We ran r2SCAN on FeCl3 (Cm) and found that its V/N is 25.7 Å³/atom. Experimentally, FeCl3 (R-3) has a volume of 23.04 Å³/atom (diffraction).
When TaHfLuO6 (Pca21) is calculated with r2SCAN, the V/N is 11.8 Å³/atom.
We ran r2SCAN on CuMgKC4 (P4222) and found that its V/N is 19.0 Å³/atom.
We ran r²SCAN+rVV10 on Cs2YGaBr6 (R-3) and found that its V/N is 37.1 Å³/atom.
When LiSbS2 (Pna21) is calculated with r2SCAN, the V/N is 21.9 Å³/atom.
We ran r2SCAN on Mn3FeAsSe3 (Cm) and found that its V/N is 23.9 Å³/atom.
We ran r²SCAN+rVV10 on TcRbF4 (C2/c) and found that its V/N is 15.3 Å³/atom.
We ran PBE on AgGaSeS (Cc) and found that its V/N is 23.8 Å³/atom.